hybrid DFT (HSE06) run on ZrSn2O6 (Pbcn) finished: calculated Eg^dir = 4.33 eV, calculated Eg^SOC = 4.33 eV
hybrid DFT (HSE06) run on Zn(H2PO2)2 (Pmma) finished: calculated Eg^dir = 5.95 eV
hybrid DFT (HSE06) run on ScVO4 (Cmcm) finished: calculated Eg^dir = 4.64 eV [experiment: ScVO4 (I41/amd): optical gap 3.49 eV (77 K, lowest band of the luminescence excitation spectrum)]
hybrid DFT (HSE06) run on La4Ti3O12 (R-3) finished: calculated Eg^dir = 4.57 eV [experiment: band gap 3.95 eV (powder, diffuse reflectance onset)]